## Y3La5S8 (space group R-3m), phosphorus substitutional on sulfur (next to 3 La and 3 Y), 12.5% P
DFT (PBEsol) results
calculated widest band gap in the vicinity of the Fermi level: 0.232 eV
calculated HOMO-LUMO energy gap ΔE_HL: 0.000 eV

## Cd5HgSe4Te2 (space group Cm)
HSE06 hybrid DFT results
calculated widest band gap in the vicinity of the Fermi level: 0.946 eV
calculated HOMO-LUMO energy gap ΔE_HL: 0.946 eV

## PbPdF4 (space group I4/mcm), neutral Pd interstitial, 24-atom cell
DFT (PBEsol) results
remark: doubtful
calculated widest band gap in the vicinity of the Fermi level: 0.595 eV

## ZnS (zinc sulphide) (space group P3m1), tin substitutional on sulfur (site 8 of 8), 4.17% Sn
HSE06 hybrid DFT results
remark: doubtful: the moment doesn't fit the electron count, so bands are partly filled on this k-mesh
calculated widest band gap in the vicinity of the Fermi level: 0.946 eV
calculated HOMO-LUMO energy gap ΔE_HL: 0.000 eV
net spin magnetic moment per cell: 1 Bohr magnetons
max. atomic spin moment m_s: 0.306 Bohr magnetons
experiment: undoped ZnS (β, F-43m): band gap = 3.6 eV (0 K)

## CsSr2Nb3O10 (space group P4/mmm), Mo substituting for Nb (6-fold site), 1 in 6
RS-DDH results
calculated widest band gap in the vicinity of the Fermi level: 1.078 eV
calculated HOMO-LUMO energy gap ΔE_HL: 0.000 eV

## Zn6Cd8SeS13 (space group C2)
HISS results
calculated widest band gap in the vicinity of the Fermi level: 2.763 eV
calculated HOMO-LUMO energy gap ΔE_HL: 2.763 eV

## zinc silicate-II, copper substitutional on silicon, 1 in 4
HSE06 hybrid DFT results
calculated widest band gap in the vicinity of the Fermi level: 2.253 eV
calculated HOMO-LUMO energy gap ΔE_HL: 1.539 eV
net spin magnetic moment per cell: 3 Bohr magnetons
max. atomic spin moment m_s: 1.053 Bohr magnetons
experiment: undoped Zn2SiO4 (willemite, R-3): band gap = 5.4 eV

## Bi4Pb7Se13 (space group P-1)
HSE06 hybrid DFT results
calculated widest band gap in the vicinity of the Fermi level: 1.027 eV
calculated HOMO-LUMO energy gap ΔE_HL: 1.027 eV
experiment: Bi4Pb7Se13 (C2/m): band gap = 0.23 eV (diffuse reflectance)